Task: estimate the DFT (LDA) result for intermetallic Mg3Al4 (C2/m).
Answer: density of states N(E) averaged over approximately E_F ± 0.4 eV 0.392 states/eV per atom

Q: What does HSE06@PBE give for the (001) face of gallium aluminum sulfide (GaAlS3) (C2/m) (thickness t = 6.8 Å)?
A: The theoretical electronic band gap is 3.09 eV.

Task: estimate the PW91 result for neutral interstitial Ge (Ge_i) in GeSi11 (P3m1) (48-site supercell).
Answer: theoretical energy of the lowest unoccupied state relative to the highest occupied state 0.000 eV

Q: What does DFT (r2SCAN) give for Pb replacing Sn (Pb_Sn) in potassium tin oxide (KSnO3) (P4mm) (25% Pb-doped)?
A: The unit cell dimension a is 3.805 Å, the lattice constant c is 5.847 Å, the average bond length at the dopant site (5 nearest neighbors) is 2.120 Å and the ΔV_atom/V_atom is 2.435 %.

Task: estimate the DFT-PBE result for the (11-20) MgS3SeZn3 surface (R3m) (thickness t = 9.9 Å).
Answer: surface energy 0.38 J m-2

Task: estimate the DFT (r2SCAN) result for a neutral Ta vacancy in ZrTaC2 (R-3m) (28-atom cell).
Answer: average outward movement of the atoms coordinating the defect site 0.121 Å and maximum displacement of a host atom from its unrelaxed position 0.130 Å

Task: estimate the DFT (r2SCAN) result for the (100) intermetallic TaW2Mo2 surface (C2/m) (thickness t = 12.9 Å).
Answer: vacuum work function 4.34 eV

Q: What does DFT-PBE give for a freestanding sheet of C3Si5?
A: The E_vac − E_CBM is 3.57 eV.

Q: What does DFT (r2SCAN) give for scandium gallium oxide (ScGa3O6) (R3)?
A: The cell volume per atom is 10.2 A^3/atom.

Task: estimate the DFT-PBEsol result for D03 TaW3.
Answer: crystal density 18.91 g/cc, average nearest-neighbour interatomic distance 2.754 Å, unit cell dimension a 6.360 Å, mean interatomic distance between tungsten and its 8 nearest neighbouring atoms 2.754 Å and mean interatomic distance between tantalum and its 8 nearest neighbouring atoms 2.754 Å

Q: What does optB88-vdW give for the (010) hafnia surface (P21212) (thickness t = 5.1 Å)?
A: The E_vac − E_CBM is 1.78 eV.
In the lab, HfO2 (phase not stated) shows an electron affinity of 2.5 eV.

Q: What does DFT-PBEsol give for the (110) surface of monoclinic GaAlO3 (C2/m) (8.7 Å film)?
A: The surface energy is 1.66 J m-2.

Task: estimate the r2SCAN+D3(BJ) result for alpha-cadmium sulphate.
Answer: theoretical electronic band gap 4.07 eV

Task: estimate the SevenNet-l3i5 (machine-learned potential) result for hafnium zirconium titanium hydride (HfZr2Ti3H6) (Pm).
Answer: cell volume per atom 11.5 A^3/atom

Q: What does MACE-MPA-0 (machine-learned potential) give for the (110) intermetallic Fe2CoNi surface (P4/mmm) (thickness t = 5.4 Å)?
A: The surface energy is 2.32 J m-2.

Q: What does DFT (r2SCAN) give for the (010) face of aluminum indium gallium antimonide (Al2InGa3Sb6) (Cm) (thickness t = 19.7 Å)?
A: The VBM depth below vacuum is 4.81 eV.

Q: What does DFT-PBEsol give for AsGa2In2N3 (Pm)?
A: The mean interatomic distance between nitrogen and its 4 nearest neighbouring atoms is 2.109 Å and the mean interatomic distance between arsenic and its 4 nearest neighbouring atoms is 2.444 Å.

Task: estimate the DFT-PBEsol result for the (001) rock-salt titanium mononitride surface (Fm-3m) (thickness t = 6.4 Å) (remark: doubtful: it includes the strain energy of another functional's geometry).
Answer: surface energy 1.51 J m-2

Task: estimate the hybrid DFT (HSE06) result for the (110) face of yttrium scandium nitride (YScN2) (P4/mmm) (thickness t = 9.5 Å).
Answer: VBM depth below vacuum 3.72 eV

Task: estimate the DFT (r2SCAN) result for O4SiSn (P2).
Answer: enthalpy of formation -2.24 eV atom⁻¹

Task: estimate the DFT (r2SCAN) result for the (010) orthorhombic dicalcium germanide surface (thickness t = 9.6 Å).
Answer: surface energy 0.81 J m-2

Q: What does DFT (LDA) give for neutral antisite S on the Mo sublattice (S_Mo) in MoS3SeW (P3m1) (24-atom supercell, elemental reference states) (remark: doubtful: it includes the strain energy of another functional's geometry)?
A: The E_form is 5.69 eV.

Task: estimate the DFT (r2SCAN) result for gallium aluminum nitride (Ga3AlN4) (Cmmm).
Answer: theoretical max. energy gap near E_F 1.471 eV and theoretical energy of the lowest unoccupied state relative to the highest occupied state 1.471 eV
In the lab, Ga3AlN4 (alloy, P63mc) shows a band gap of 3.95 eV (film, 106 nm, 300 K, spectroscopic ellipsometry).

Q: What does BLYP give for CoFe6Ni2Pd2Pt (Cm) (remark: doubtful: it includes the strain energy of another functional's geometry)?
A: The ΔH_mix relative to Fe3PtPdNi (Amm2) and Fe3CoPdNi (Amm2) is 4.881 meV per atom.

Q: What does DFT (LDA) give for the (110) surface of B2 AlRu (Pm-3m) (4.2 Å film)?
A: The vacuum work function is 4.99 eV.

Q: What does DFT-PBE give for the (100) zirconium silicon telluride surface (P4/nmm) (thickness t = 5.5 Å) (remark: doubtful: it includes the strain energy of another functional's geometry)?
A: The surface energy is 1.45 J m-2.

Q: What does MACE-MPA-0 (machine-learned potential) give for a neutral Al-on-Ga antisite (site 1 of 3) in InGa3Al2N6 (Cm) (24-atom cell, from the pure elements)?
A: The E_form is -1.72 eV.

Q: What does DFT-PBEsol give for the (110) surface of Co2PtAl (Pmmm) (4.3 Å film)?
A: The vacuum work function is 5.02 eV.

Q: What does DFT-PBE give for the (100) face of yttrium bismuth oxide (Y2BiO2) (I4/mmm) (thickness t = 3.9 Å) (remark: doubtful)?
A: The density of states N(E) averaged over approximately E_F ± 0.2 eV is 0.410 states/eV per atom.

Q: What does DFT (LDA) give for C2N2Nb7Ta (Pm) (remark: doubtful: it includes the strain energy of another functional's geometry)?
A: The ΔH_mix relative to Nb4CN (P21/m) and Ta4CN (P21/m) is 0.528 meV per atom.

Q: What does DFT-PBEsol give for a neutral S vacancy (V_S) (site 1 of 4) in magnesium zinc sulfide (MgZn3S4) (P3m1) (32-atom supercell, elemental reference states) (remark: doubtful: it includes the strain energy of another functional's geometry)?
A: The E_form is 4.09 eV.

Q: What does DFT (r2SCAN) give for sodium antimonite (C2/c)?
A: The cell volume per atom is 15.3 A^3/atom.